We ran PBEsol on rhombohedral Sb (space group R-3m) (at 1 GPa) and found that its shear modulus (Hill average) is 30.19 GPa, its Young's modulus (Hill average) is 75.50 GPa, its elastic constant C11 is 105.5 GPa, its elastic constant C12 is 31.66 GPa, its elastic constant C13 is 33.70 GPa and its elastic constant C33 is 59.93 GPa. In the lab, Sb (A7, R-3m) at ambient pressure shows a shear modulus of 20.7 GPa. In the lab, Sb (R-3m) at ambient pressure shows a Young's modulus of 77.47 GPa and a C12 of 34.5 GPa (single crystal, 295 K). In the lab, Sb (trigonal, R-3m) at ambient pressure shows a C11 of 101 GPa (single crystal, 298 K) and a C13 of 27 GPa (single crystal, 298 K). In the lab, Sb (α-As type, R-3m) at ambient pressure shows a C33 of 44.9 GPa.

We ran PBE on K4I3Cl (space group Pm-3m) (remark: doubtful: the cell and its end members may not have kept one structure) and found that its energy of mixing from KCl and KI in the Fm-3m structure is 31.55 meV/atom.

When L12 Zr3Al is calculated with PBEsol, the electrons' mean free path at 300 K is 4.871 nm.

We ran PBE on WMoC (space group I-4m2, #119) (remark: doubtful: it includes the strain energy of another functional's geometry) and found that its formation energy is -0.1 eV/atom.

When wurtzite cadmium monosulfide (space group P63mc, #186) is calculated with HSE06, the calculated band gap is 2.3 eV. In the lab, it shows a band gap of 2.42 eV (wurtzite, at Γ).

We ran PET-OMAD-S (machine-learned potential) on spinel cadmium aluminum sulfide (space group Fd-3m, #227) and found that its volume is 19 Å³/atom. Measurements on CdAl2S4 (I-4) find a volume of 22.82 Å³/atom (diffraction).

When wurtzite gallium mononitride (space group P63mc, #186) (at 12 GPa) is calculated with PBEsol, the lattice constant a is 3.122 Å, the lattice constant c is 5.089 Å, the density is 6.474 g/cm³, the mean distance to the nearest neighbour is 1.909 Å, the shortest distance from Ga to its first shell of neighbours is 1.909 Å and the longest distance from Ga to its first shell of neighbours is 1.915 Å. Experiment gives GaN (2H, P63mc) at ambient pressure a = 3.19, c = 5.18 Å. Experiment gives GaN (wurtzite, P63mc) at ambient pressure a density of 6.1 g/cm³ (300 K).

When rock-salt lead monoselenide is calculated with GW (G0W0@LDA), the calculated smallest direct gap is 0.392 eV. Measurements on PbSe (Fm-3m) find a smallest direct gap of 0.29 eV (rocksalt, 300 K, direct).